{"compound": "monoclinic Na3GdI6", "space_group": "C2", "method": "r²SCAN+rVV10", "calculated least direct gap [eV]": 2.69, "calculated band gap with spin-orbit coupling [eV]": 2.13}
{"compound": "rhombohedral MgZnTeSe", "space_group": "R3m", "method": "DFT-HSE06", "calculated least direct gap [eV]": 2.54, "calculated band gap with spin-orbit coupling [eV]": 2.25, "calculated least direct gap with spin-orbit coupling [eV]": 2.25}
{"compound": "Cu3PuSe3", "space_group": "R-3", "method": "DFT-HSE06", "calculated least direct gap [eV]": 1.59}
{"compound": "orthorhombic Ac2InSbO7", "space_group": "Imma", "method": "DFT-HSE06", "calculated least direct gap [eV]": 3.41, "calculated band gap with spin-orbit coupling [eV]": 3.42, "calculated least direct gap with spin-orbit coupling [eV]": 3.42}
{"compound": "rhombohedral K5Pa3Se8", "space_group": "R-3m", "method": "DFT-HSE06", "calculated least direct gap [eV]": 0.44}
{"compound": "monoclinic BSeF", "space_group": "C2/m", "method": "r²SCAN+rVV10", "calculated least direct gap [eV]": 2.41}
{"compound": "rhombohedral YIn2CrS6", "space_group": "R3", "method": "DFT-r2SCAN", "calculated least direct gap [eV]": 1.99}
{"compound": "trigonal SrPuNbO6", "space_group": "P-31c", "method": "DFT-HSE06", "calculated least direct gap [eV]": 3.20}
{"compound": "GdCrO4", "space_group": "I4122", "method": "DFT-HSE06", "calculated least direct gap [eV]": 2.31}
{"compound": "zinc-blende InAs", "space_group": "F-43m", "method": "GW (G0W0@HSE06)", "calculated least direct gap [eV]": 0.51, "quasiparticle weight at valence top": 0.75, "quasiparticle weight at conduction bottom": 0.77, "lab value": "band gap 0.36 eV"}
{"compound": "monoclinic HgGaAlSe2S2", "space_group": "C2", "method": "DFT-HSE06", "calculated least direct gap [eV]": 2.36, "calculated band gap with spin-orbit coupling [eV]": 2.31, "calculated least direct gap with spin-orbit coupling [eV]": 2.31}
{"compound": "monoclinic Mn(H2PO4)2·2H2O", "space_group": "P2_1/c", "method": "DFT-HSE06", "calculated least direct gap [eV]": 5.81}
{"compound": "gamma-GeTe", "method": "r²SCAN+rVV10", "calculated least direct gap [eV]": 0.32, "calculated band gap with spin-orbit coupling [eV]": 0.24, "lab value": "GeTe (amorphous): optical gap 0.52 eV (298 K, photon energy where absorption coefficient is 100 cm-1)"}
{"compound": "orthorhombic SiP", "space_group": "Cmc21", "method": "GW (G0W0@r²SCAN)", "calculated least direct gap [eV]": 2.24, "quasiparticle weight at valence top": 0.77, "quasiparticle weight at conduction bottom": 0.79, "lab value": "band gap 1.71 eV"}
{"compound": "monoclinic C9H5CrFO3", "space_group": "P2_1/c", "method": "r²SCAN+rVV10", "calculated least direct gap [eV]": 3.34}
{"compound": "monoclinic K2NdP5O15", "space_group": "Cc", "method": "DFT-HSE06", "remark": "4f levels left out", "calculated least direct gap [eV]": 7.28}